Compound	Symmetry	Theory	Result	measured
CaZnOS	P6<sub>3</sub>mc	r2SCAN0	cell length a 3.748 Å; length of lattice vector c 11.324 Å	a = 3.757 Å (hexagonal)
ThSi2	P6/mmm	GGA-PBEsol	cell length a 4.092 Å; length of lattice vector c 4.119 Å	a = 4.136, c = 4.126 Å (hexagonal)
spinel MnCr2S4	Fd-3m	rVV10	cell length a 10.082 Å	a = 10.07 Å (spinel)
spinel HgIn<sub>2</sub>S<sub>4</sub>	-	BEEF-vdW	cell length a 11.119 Å	a = 10.812 Å (spinel)
Bi2MnTe4	R-3m	r2SCAN+D4	cell length a 4.317 Å; length of lattice vector c 41.935 Å	a = 4.334, c = 40.91 Å (diffraction)
wurtz-kesterite Li<sub>2</sub>ZnSnSe<sub>4</sub>	-	revPBE	cell length a 6.874 Å; b lattice parameter 7.223 Å; length of lattice vector c 10.969 Å; interaxial angle β 128.74 °	a = 6.685, b = 7.03 Å (single crystal, 296 K, single-crystal X-ray diffraction, on the paper's own axes)
orthorhombic K<sub>3</sub>SbS<sub>4</sub>	-	GGA-PBEsol	cell length a 10.586 Å; b lattice parameter 11.266 Å; length of lattice vector c 7.648 Å	a = 10.731, b = 11.279, c = 7.709 Å (powder, 295 K, synchrotron X-ray diffraction, on the paper's own axes)
orthorhombic PtSi	Pnma	r2SCAN0	cell length a 5.600 Å; b lattice parameter 3.555 Å; length of lattice vector c 5.932 Å	a = 5.577, b = 3.587, c = 5.916 Å (diffraction, on the paper's own axes)
B2 TiOs	-	r2SCAN0	cell length a 3.068 Å	a = 3.077 Å (B2)
Ba<sub>2</sub>V<sub>4</sub>Te<sub>3</sub>O<sub>18</sub>	C2/c	HSE	cell length a 19.978 Å; b lattice parameter 5.781 Å; length of lattice vector c 14.867 Å; interaxial angle β 99.24 °	-
Na<sub>2</sub>CdGe<sub>2</sub>Se<sub>6</sub>	Cc	r²SCAN	cell length a 7.649 Å; b lattice parameter 13.310 Å; length of lattice vector c 12.227 Å; interaxial angle β 98.66 °	-
rock-salt SrTe	Fm-3m	optB88-vdW	cell length a 6.678 Å	a = 6.66 Å (cF8)